Calculations on ordered Sr1.5Ca1.5AuHg (Amm2) with PET-OMAD-S (machine-learned potential) yield a shear modulus (Hill average) of 13.54 GPa, a Young's modulus (Hill average) of 35.58 GPa, a Poisson's ratio (Hill average) of 0.314, a longitudinal speed of sound in a polycrystal of 2.784 km/s, a transverse speed of sound in a polycrystal of 1.448 km/s and an elastic Debye temperature of 154.8 K.
Calculations on InAs (Pmmn) with PET-OMat-S (machine-learned potential) yield a shear modulus (Hill average) of 36.86 GPa, a Young's modulus (Hill average) of 91.56 GPa, an energy relative to the zinc blende structure of 250.6 meV/atom, a Poisson's ratio (Hill average) of 0.242, a longitudinal speed of sound in a polycrystal of 4.013 km/s and a transverse speed of sound in a polycrystal of 2.341 km/s. Experiment gives InAs (F-43m) a shear modulus of 28 GPa, a Young's modulus of 74 GPa, a Poisson's ratio of 0.28 (polycrystal), a longitudinal speed of sound of 4.28 km/s and a transverse speed of sound of 2.35 km/s.
With PET-OMat-S (machine-learned potential), we obtain for B6PSb5 (P3m1) a shear modulus (Hill average) of 84.77 GPa, a Young's modulus (Hill average) of 200.3 GPa, an elastic constant C11 of 222.9 GPa, an elastic constant C12 of 50.93 GPa, an elastic constant C13 of 37.86 GPa and an elastic constant C33 of 245.4 GPa.
With vdW-DF-cx, we obtain for zinc-blende HgSe a shear modulus (Hill average) of 6.50 GPa, a Young's modulus (Hill average) of 18.84 GPa and an elastic constant C44 of 12.96 GPa. In experiments on HgSe (F-43m), the shear modulus is 14.8 GPa (isotropic average of measured elastic constants) and the C44 is 22.7 GPa (ultrasonic wave velocities).
Calculations on Pd2InAs (Pmn21) with PET-OMat-S (machine-learned potential) yield a shear modulus (Hill average) of 35.23 GPa, a Young's modulus (Hill average) of 95.30 GPa, a Poisson's ratio (Hill average) of 0.353, a longitudinal speed of sound in a polycrystal of 4.112 km/s, a transverse speed of sound in a polycrystal of 1.962 km/s and an elastic Debye temperature of 249.5 K.
With SevenNet-0 (machine-learned potential), we obtain for KBiTe2 (R-3m) a shear modulus (Hill average) of 11.00 GPa, a Young's modulus (Hill average) of 28.70 GPa, an elastic constant C11 of 41.27 GPa, an elastic constant C12 of 15.63 GPa, an elastic constant C13 of 18.01 GPa and an elastic constant C33 of 34.62 GPa.
With PET-OMat-S (machine-learned potential), we obtain for FeSi-type AuBe a shear modulus (Hill average) of 59.57 GPa, a Young's modulus (Hill average) of 157.1 GPa, an elastic constant C11 of 227.9 GPa, an elastic constant C12 of 102.0 GPa and an elastic constant C44 of 57.43 GPa.
Calculations on InAl2P2As (I-4m2) with DFT (PBEsol) yield a shear modulus (Hill average) of 38.72 GPa, a Young's modulus (Hill average) of 99.13 GPa, an elastic constant C11 of 135.3 GPa, an elastic constant C12 of 33.18 GPa and an elastic constant C13 of 57.77 GPa.
Calculations on ScBiO2Se (I4mm) with MACE-MPA-0+D3(BJ) (machine-learned potential) yield a shear modulus (Hill average) of 19.14 GPa, a Young's modulus (Hill average) of 52.82 GPa, an elastic constant C11 of 164.1 GPa, an elastic constant C12 of 56.27 GPa, an elastic constant C13 of 30.94 GPa and an elastic constant C33 of 112.2 GPa.
With PET-OMat-S (machine-learned potential), we obtain for TiAl2 (Cmmm) a shear modulus (Hill average) of 73.49 GPa and a Young's modulus (Hill average) of 178.8 GPa.
With PET-OMAD-S (machine-learned potential), we obtain for simple cubic Si (at 10 GPa) a shear modulus (Hill average) of 41.68 GPa, a Young's modulus (Hill average) of 114.1 GPa, an elastic constant C11 of 339.0 GPa, an elastic constant C12 of 48.46 GPa and an elastic constant C44 of 11.56 GPa. Experiment gives Si (Fd-3m) at ambient pressure a shear modulus of 66.7 GPa (298 K, Voigt-Reuss-Hill average). Experiment gives Si (phase not stated) at ambient pressure a Young's modulus of 160 GPa (membrane material).
With MACE-MPA-0 (machine-learned potential), we obtain for PaN (Fm-3m) a shear modulus (Hill average) of 82.61 GPa, a Young's modulus (Hill average) of 219.8 GPa, an elastic constant C11 of 374.9 GPa, an elastic constant C12 of 136.1 GPa, an elastic constant C44 of 64.33 GPa and a Poisson's ratio (Hill average) of 0.330.
Calculations on Sc4AlN5 (R-3m) with MACE-MPA-0 (machine-learned potential) yield a shear modulus (Hill average) of 150.7 GPa, a Young's modulus (Hill average) of 364.4 GPa, an elastic constant C11 of 424.0 GPa, an elastic constant C12 of 117.3 GPa, an elastic constant C13 of 84.64 GPa and an elastic constant C33 of 457.6 GPa.
Calculations on ordered HgS0.2Te0.8 (R3m) with Stillinger-Weber (force field) yield a shear modulus (Hill average) of 15.48 GPa, a Young's modulus (Hill average) of 41.79 GPa, an elastic constant C11 of 69.24 GPa, an elastic constant C12 of 36.71 GPa, an elastic constant C13 of 33.43 GPa and an elastic constant C33 of 71.71 GPa.
Calculations on Ru2PtCuAl2 (P4mm) with SevenNet-0 (machine-learned potential) (remark: not the ground state) yield a shear modulus (Hill average) of 37.90 GPa, a Young's modulus (Hill average) of 107.8 GPa, an elastic constant C11 of 248.0 GPa, an elastic constant C12 of 213.1 GPa, an elastic constant C13 of 218.4 GPa and an elastic constant C33 of 269.1 GPa.
Calculations on AlWCo6 (P4/mmm) with PET-OMat-S (machine-learned potential) yield a shear modulus (Hill average) of 101.7 GPa, a Young's modulus (Hill average) of 259.5 GPa, an elastic constant C11 of 270.9 GPa, an elastic constant C12 of 150.8 GPa, an elastic constant C13 of 158.9 GPa and an elastic constant C33 of 257.6 GPa.
Calculations on TaNbS8 (P422) with PET-OMat-S (machine-learned potential) yield a shear modulus (Hill average) of 51.69 GPa, a Young's modulus (Hill average) of 121.8 GPa, an elastic constant C11 of 152.0 GPa, an elastic constant C12 of 25.66 GPa, an elastic constant C13 of 17.65 GPa and an elastic constant C33 of 142.7 GPa.
With PET-OMat-S (machine-learned potential), we obtain for half-Heusler YbNiSb a shear modulus (Hill average) of 61.17 GPa, a Young's modulus (Hill average) of 151.1 GPa, an elastic constant C11 of 188.4 GPa, an elastic constant C12 of 48.14 GPa, an elastic constant C44 of 55.83 GPa and a Poisson's ratio (Hill average) of 0.235.
With PET-OMat-S (machine-learned potential), we obtain for cubic perovskite BaTiO3 a shear modulus (Hill average) of 104.0 GPa, a Young's modulus (Hill average) of 256.4 GPa, an elastic constant C11 of 275.2 GPa, an elastic constant C12 of 102.4 GPa, an elastic constant C44 of 117.7 GPa and a Poisson's ratio (Hill average) of 0.233. Experimentally, it has a Young's modulus of 120 GPa (cubic, ceramic, above Tc), a C11 of 214 GPa (cubic), a C12 of 140 GPa (cubic) and a C44 of 119 GPa (cubic). Experimentally, BaTiO3 (P4mm) has a shear modulus of 38 GPa (ceramic, 298 K, about 99% dense, ultrasonic). Experimentally, BaTiO3 (tetragonal, P4mm) has a Poisson's ratio of 0.332 (polycrystal, 293 K, isotropic average from single-crystal data).
With CHGNet 0.3.0 (machine-learned potential), we obtain for PbSe (Fm-3m) (on the lattice of SnSe) a shear modulus (Hill average) of 4.61 GPa, a Young's modulus (Hill average) of 13.49 GPa, an elastic constant C11 of 75.84 GPa, an elastic constant C12 of 52.46 GPa, an elastic constant C44 of 2.18 GPa and a Poisson's ratio (Hill average) of 0.463. As measured, unstrained PbSe (Fm-3m) has a shear modulus of 25.4 GPa, a Young's modulus of 65.2 GPa (300 K, from measured sound speeds, ultrasonic pulse-echo), a C12 of 19.3 GPa (300 K) and a Poisson's ratio of 0.27 (polycrystal, PECS sintered). As measured, unstrained PbSe (rock salt, Fm-3m) has a C11 of 123.7 GPa (298 K) and a C44 of 15.9 GPa (298 K).
With GFN1-xTB (tight binding), we obtain for 3C-SiC (F-43m) a shear modulus (Hill average) of 137.3 GPa, a Young's modulus (Hill average) of 336.7 GPa, an energy relative to the P63mc structure of -21.27 meV/atom, a Poisson's ratio (Hill average) of 0.226 and a Vickers hardness (empirical estimate) of 20.74 GPa. As measured, it has a shear modulus of 191 GPa (β), a Young's modulus of 400 GPa (β, ceramic), a Poisson's ratio of 0.14 (3C (β)) and a microindentation hardness of 25.5 GPa (β).
With SevenNet-0 (machine-learned potential), we obtain for cubic KMnF3 a shear modulus (Hill average) of 26.55 GPa, a Young's modulus (Hill average) of 68.55 GPa, a Poisson's ratio (Hill average) of 0.291, a longitudinal speed of sound in a polycrystal of 5.274 km/s, a transverse speed of sound in a polycrystal of 2.865 km/s and an elastic Debye temperature of 381.6 K. In the lab, it shows a shear modulus of 32.5 GPa (VRH average of elastic constants of Aleksandrov et al.), a Poisson's ratio of 0.294 (cubic perovskite, 298 K, Hill average of single-crystal elastic constants, ultrasonic pulse), a longitudinal speed of sound of 5.62 km/s (perovskite structure, polycrystal), a transverse speed of sound of 3.014 km/s (perovskite, single crystal, 298 K, Hill average of single-crystal constants, ultrasonic pulse) and a Debye temperature of 418 K (295 K, from elastic constants).
With PET-OMAD-S (machine-learned potential), we obtain for Cd5Hg3Te8 (Cm) a shear modulus (Hill average) of 11.65 GPa, a Young's modulus (Hill average) of 31.82 GPa, a Poisson's ratio (Hill average) of 0.366, a longitudinal speed of sound in a polycrystal of 2.893 km/s, a transverse speed of sound in a polycrystal of 1.329 km/s and an elastic Debye temperature of 137.1 K.
With PET-OMat-S (machine-learned potential), we obtain for NaTiAs (P4/nmm) a shear modulus (Hill average) of 20.15 GPa, a Young's modulus (Hill average) of 51.89 GPa, an elastic constant C11 of 68.08 GPa, an elastic constant C12 of 33.40 GPa, an elastic constant C13 of 26.08 GPa and an elastic constant C33 of 61.32 GPa.